crystal, symmetry, case, functional, remark, result, experiment
Cd4MgS5, I-4m2, -, r²SCANh, -, calculated widest gap in the density of states around EF 2.441 eV; calculated HOMO-LUMO energy gap ΔEHL 2.441 eV, -
NbRh3, Pm-3m, "(311) surface, 4.6 Å film", HSE06 hybrid DFT, -, density of states within about 0.2 eV of the Fermi energy 0.603 states/eV per atom, -
delafossite CuGaO2, R-3m, "Rh replacing Cu (RhCu), 25% Rh", LDA+U, -, calculated widest gap in the density of states around EF 0.888 eV; calculated HOMO-LUMO energy gap ΔEHL 0.000 eV, "undoped CuGaO2 (R-3m): band gap = 2.55 eV (powder, optical absorption)"
AgInSe2, R-3m, "Zn replacing In (ZnIn), 1 in 7", MACE-MPA-0 (machine-learned potential), -, substitution energy 0.60 eV, -
Cu2HfIn2Ni2Ti, P-4m2, "Sn replacing In (SnIn) (site 1 of 2), 1 in 8", optPBE-vdW, doubtful: it includes the strain energy of another functional's geometry, substitution energy -0.26 eV, -
hexagonal B2Hf, -, -, r²SCAN+rVV10, -, calculated band gap 0.00 eV, "band gap = 0 eV (a metal, no gap)"
CdN2Si, I-42d, "(110) surface, 16.9 Å film", r2SCAN meta-GGA, -, surface formation energy 1.99 J m-2, -
YScPd2, Fm-3m, "neutral Pd-on-Y antisite, 32-atom cell, from the pure elements", r²SCAN+SOC, doubtful, formation energy E_f 0.79 eV, -
BaCuN, P42/mmc, "neutral Ba vacancy (VBa), 24-atom cell, from the pure elements", N12, -, formation energy E_f 3.37 eV, -
AgAu3, P-6m2, -, PET-OMat-S (machine-learned potential), -, formation energy per atom -0.03 eV atom⁻¹, -
AuInSn, F-43m, "Hg replacing In (HgIn), 1 in 8", HISS, doubtful, density of states within about 0.4 eV of the Fermi energy 0.256 states/eV per atom, -
Bi4GeSTe6, P-3m1, "Se replacing Te (SeTe) (site 3 of 3), 1 in 18", rVV10, -, substitution energy -0.23 eV, -
I6In2RbY, R3, "neutral In vacancy (VIn) (site 2 of 2), 30-atom cell", DFT-LDA, "doubtful: the moment doesn't fit the electron count, so bands are partly filled on this k-mesh", net spin magnetic moment per cell 0.768 μ_B; largest local magnetic moment (spin contribution) 0.232 μ_B, -
SSeTe2W2, P3m1, "P replacing Se (PSe), 1 in 4", SevenNet-l3i5 (machine-learned potential), doubtful: it includes the strain energy of another functional's geometry, substitution energy 0.35 eV, -
AgBa2IO6, R-3, "neutral Ba vacancy (VBa), 40-atom cell", r²SCAN+D3(BJ)-ATM, "doubtful: the moment doesn't fit the electron count, so bands are partly filled on this k-mesh", net spin magnetic moment per cell 0.741 μ_B; largest local magnetic moment (spin contribution) 0.091 μ_B, -
CoCuSn3, P63mc, -, DFT (PBEsol), -, formation energy per atom -0.09 eV atom⁻¹, -
LaHf2Ir2, I4/mmm, "(100) surface, 4.5 Å film", mTASK, -, work function 2.91 eV, -
Al2As3B, Imm2, "(010) surface, 11.4 Å film", DFT (PBEsol), -, surface formation energy 1.02 J m-2, -
NbCu2Zn3, P4/mmm, "(110) surface, 6.0 Å film", HSE06 hybrid DFT, doubtful, density of states within about 0.2 eV of the Fermi energy 0.567 states/eV per atom, -
CuPbF6, P-1, -, DFT (PBEsol), -, largest local magnetic moment (spin contribution) 0.768 μ_B, -
Ba3Ge2Mg, Ibam, "(010) surface, 23.0 Å film", HSE06 hybrid DFT, -, average nearest-neighbour interatomic distance 3.098 angstrom; height difference between the highest and lowest nuclei in the film 20.68 angstrom; minimum interatomic distance 2.904 angstrom, -
VCu5Al2, Pmmm, "neutral Cu vacancy (next to 4 Al, 2 Cu and 2 V), 32-atom cell, from the pure elements", r²SCAN+rVV10, -, formation energy E_f 0.93 eV, -
CsNbTe4Tl2, I-42m, "(001) surface, 18.0 Å film", r²SCAN+D3(BJ), -, EA 3.62 eV, -
AlCo3, I4/mmm, -, EAM (force field), -, atomic volume 12.0 Å3/atom, -
GaS, R-3m, "Zn replacing S (ZnS), 1 in 14", rVV10, -, substitution energy 3.58 eV, -
C2NbSc, P63/mmc, "(11-20) surface, 4.8 Å film", BLYP, -, work function 2.79 eV, -
Br3In2P3Si2, -, 2D sheet, HSE06 hybrid DFT, -, calculated widest gap in the density of states around EF 2.464 eV; calculated HOMO-LUMO energy gap ΔEHL 2.464 eV, -
InPt9Ti2, P4/mmm, -, r2SCAN meta-GGA, -, unit-cell edge length a 3.950 angstrom; c-axis lattice parameter 11.87 angstrom, -
CdF4Rb2, I4/mmm, -, DFT (PBEsol), -, B0 41 GPa, -
Sr4Mg5La, P4/mmm, "(110) surface, 11.5 Å film", r2SCAN meta-GGA, -, work function 2.82 eV, -
Zr3GeO8, P-43m, -, SevenNet-l3i5 (machine-learned potential), doubtful: the cell and its end members may not have kept one structure, excess enthalpy over a mechanical mixture of Pbcn GeO2 and Pbcn ZrO2 -47.25 meV/atom, -
BiCl6CsMn, P312, "(11-20) surface, 10.2 Å film", HISS, -, calculated band gap 4.53 eV, -